DFT results

Q: What does DFT (r2SCAN) give for a neutral Sn vacancy (next to 4 Si) in Sn3GeSi2 (space group I-4m2) (30-atom cell) (remark: doubtful)?
A: The net spin magnetization integrated over the cell is 0.251 μB and the largest local magnetic moment (spin contribution) is 0.110 μB.

Task: estimate the MACE-MPA-0 (machine-learned potential) result for the (110) surface plane of CoPt3 intermetallic (space group Pmmm) (4.4 Å thick film).
Answer: surface energy 1.73 J/m2

Q: What does SevenNet-l3i5 (machine-learned potential) give for the lead tin oxide Pb3SnO (space group Pm-3m)?
A: The ΔEf is -0.26 eV per atom.

Q: What does HSE06@PBE give for the (001) surface plane of rutile HfO2 (space group P4_2/mnm) (8.0 Å thick film)?
A: The IP is 6.44 eV.

Q: What does hybrid DFT (HSE06) give for barium-site strontium in barium copper oxide BaCu2O2 (space group I4_1/amd) (1 in every 6 substituted)?
A: The theoretical largest spacing between adjacent energy levels near the Fermi level is 2.674 eV and the theoretical electronic gap between occupied and empty levels is 2.674 eV.

Task: estimate the hybrid DFT (HSE06) result for Sn2TiTe3Se3 (space group P1) (remark: doubtful: it includes the strain energy of another functional's geometry).
Answer: ΔH_mix relative to Sn2TiSe6 (P-31m) and Sn2TiTe6 (P-31m) 2.384 meV/atom

Q: What does r2SCAN+D3(BJ)-ATM give for the (001) surface plane of V (space group Pm-3n) (11.2 Å thick film)?
A: The electron work function is 4.31 eV.
Experimentally, V (Im-3m) has a work function of 4.1 eV (value at 0 K).

Task: estimate the MN15 result for the lanthanum oxide La2O3 (space group R-3c).
Answer: theoretical largest spacing between adjacent energy levels near the Fermi level 6.417 eV and theoretical electronic gap between occupied and empty levels 6.417 eV
In the lab, La2O3 (P-3m1) shows a band gap of 5.4 eV (single crystal, optical absorption edge).

Task: estimate the r2SCAN+D3(BJ)-ATM result for the (010) surface of Y4AlCl5 (space group C2/m) (5.6 Å film).
Answer: electron work function 3.02 eV

Q: What does hybrid DFT (HSE06) give for a (10-10)-cut slab of MgScCu2 intermetallic (~11 Å thick, indexed on the ordered crystal's axes)?
A: The theoretical VBM–CBM gap is 0.00 eV.

Q: What does PET-OMAD-S (machine-learned potential) give for Ta3Nb2Au (space group P4/mmm)?
A: The frequency of the lowest Γ-point optical mode (negative values denote imaginary frequencies) is 63.34 cm-1.

Q: What does DFT (PBEsol) give for the (10-10) surface plane of copper gold oxide CuAuO2 (space group P6_3/mmc) (5.2 Å thick film)?
A: The electron work function is 5.92 eV.

Q: What does DFT (PBEsol) give for the (110) surface plane of Pt2Au intermetallic (space group I4/mmm) (5.9 Å thick film)?
A: The surface energy is 1.90 J/m2.

Task: estimate the DFT (PBEsol) result for Ta2AuAl (space group P4mm).
Answer: ΔEf -0.17 eV per atom

Task: estimate the SevenNet-0 (machine-learned potential) result for a neutral germanium vacancy in lanthanum platinum germanide La3Pt3Ge (space group P-1) (28-atom supercell, elemental reference states).
Answer: defect formation energy 1.30 eV

Q: What does r2SCAN+SOC give for Ba2Pt4InSn (space group P-3m1)?
A: The ΔEf is -0.74 eV per atom.

Task: estimate the DFT (PBEsol) result for the (11-20) surface of LaNi2Ga (space group R-3m) (12.4 Å film).
Answer: electron work function 3.68 eV

Q: What does DFT (PBEsol) give for barium-site strontium in BaAu2In intermetallic (space group R-3m) (1 in every 8 substituted)?
A: The near-Fermi-level density of states (DOS, window half-width ≈ 0.4 eV) is 0.526 states/eV per atom.

Task: estimate the r2SCAN+rVV10 result for the titanium molybdenum carbide Ti3MoC4 (space group R-3m).
Answer: mean atomic volume 10.1 Å³/atom

Q: What does TM give for neutral interstitial hydrogen in hafnium nickel selenide Hf6NiSe2 (space group P31m) (27-atom supercell, elemental reference states) (remark: doubtful: it includes the strain energy of another functional's geometry)?
A: The defect formation energy is -0.33 eV.

Task: estimate the DFT (r2SCAN) result for the (010) surface plane of calcium magnesium selenide CaMg5Se6 (space group C2/m) (5.9 Å thick film).
Answer: IP 4.72 eV

Task: estimate the DFT (PBEsol) result for TiTaW intermetallic (space group P3m1).
Answer: near-Fermi-level density of states (DOS, window half-width ≈ 0.4 eV) 1.147 states/eV per atom

Q: What does hybrid DFT (HSE06) give for a neutral indium-on-niobium antisite defect in NbCuIn2 intermetallic (space group P4/mmm) (32-atom supercell, elemental reference states) (remark: doubtful: it includes the strain energy of another functional's geometry)?
A: The defect formation energy is 2.54 eV.

Q: What does DFT-LDA give for silicon-site zinc (4-fold site) in molybdenum cobalt nickel silicide Mo2CoNiSi2 (space group R3m) (1 in every 8 substituted) (remark: doubtful: it includes the strain energy of another functional's geometry)?
A: The energy of substitution is 0.70 eV.